Task: estimate the PBE+D3(BJ) result for HfZrS4 [P-3m1].
Answer: static k value 34

Q: What does SevenNet-0 (machine-learned potential) give for C2 Si1 Ti1 [P3m1, #156]?
A: The B0 is 189 GPa.

Q: What does DFT (PBE) give for a sheet of AsSbSTe2 (+3.2% biaxial strain in its plane)?
A: The ΔE vs. the undeformed cell is 14.98 meV atom⁻¹ and the mean in-plane 2D stress (positive = tensile) is 2.468 N/m.

Task: estimate the PBE+D3(BJ) result for Hg1 Pb1 Se2 [P4/mmm, #123] (constrained to the HgPbS2 lattice).
Answer: near-Fermi-level density of states (DOS, window half-width ≈ 0.2 eV) 0.219 states/eV per atom and avg. Fermi velocity vF 8.138 10⁵ m/s

Task: estimate the DFT (PBE) result for Bi1 Ca1 Hg1 [P-62m, #189] (remark: doubtful: it includes the strain energy of another functional's geometry).
Answer: E_f -0.5 eV per atom

Q: What does HSE06@PBE give for a sheet of CdZnCl4 (+1% biaxial strain in its plane)?
A: The E_vac − E_CBM is 3.6 eV.

Q: What does DFT (PBE) give for Fe1 Mn1 Ni9 Pt1 [P3m1, #156]?
A: The E_f is -0.1 eV per atom.

Task: estimate the DFT-LDA result for Ag2 Au1 Cu3 Sn2 [Pm, #6].
Answer: minimum distance from Cu to its nearest neighbors 2.670 Å and longest Cu bond length in the first coordination shell 2.970 Å

Task: estimate the DFT (PBEsol) result for magnesium chloride [P42/mnm, #136].
Answer: effective mass of electrons 0.36 m_0

Q: What does PET-MAD-S 1.6+D3(BJ) (machine-learned potential) give for 21R-silicon carbide?
A: The V/N is 10 Å^3/atom.
As measured, SiC (P3m1) has a volume of 10.34 Å³/atom (diffraction).

Task: estimate the DFT (PBE) result for C1 Gd3 Sn1 [Pm-3m, #221] (constrained to the Gd3AlC lattice).
Answer: calculated VBM–CBM gap 0.0 eV

Task: estimate the revPBE result for Ag1 Cu1 Pt1 [P3m1, #156].
Answer: calculated VBM–CBM gap 0.0 eV

Task: estimate the r2SCAN meta-GGA result for Cd4SSe2Te [Cm].
Answer: effective mass of electrons 0.10 m_0

Task: estimate the DFT (PBEsol) result for MnCuAl2 [P4/mmm].
Answer: magnetic moment 0.6 μB/atom

Q: What does DFT (PBEsol) give for O8 Si3 Ti1 [C2, #5]?
A: The V/N is 17 Å^3/atom.

Task: estimate the HSEsol result for InGaSe2 [P-3m1].
Answer: calculated minimum direct band gap 1.116 eV

Task: estimate the PBE+U result for Cs2 F9 K1 Ni2 [P63/mmc, #194].
Answer: largest local spin magnetic moment μ_spin 2.290 μ_B

Q: What does MACE-MPA-0 (machine-learned potential) give for Hf1 Si6 Ta2 [C222, #21]?
A: The wavenumber of the lowest-lying optical phonon at the Brillouin zone centre (negative if imaginary) is 109.2 cm^-1.

Task: estimate the DFT (PBEsol) result for Ca1 O6 Pb1 Ru2 [I-42m, #121].
Answer: magnetic moment 0.3 μB/atom

Task: estimate the DFT (PBE) result for O5 Sn1 W1 [Pc, #7].
Answer: E_f -1.8 eV per atom

Q: What does DFT (PBE) give for Al2 Ga1 O6 Sc1 [R3, #146]?
A: The V/N is 10 Å^3/atom.

Task: estimate the r2SCAN meta-GGA result for cubic perovskite SrNbO3 [Pm-3m].
Answer: near-Fermi-level density of states (DOS, window half-width ≈ 0.2 eV) 0.241 states/eV per atom

Q: What does DFT (PBE) give for wolframite-type nickel tungstate (uniaxially strained by -2.4% along [100])?
A: The magnetic moment is 0.3 μB/atom.

Task: estimate the r2SCAN meta-GGA result for As2 Ca1 Cd2 [P-3m1, #164].
Answer: effective mass of electrons 0.08 m_0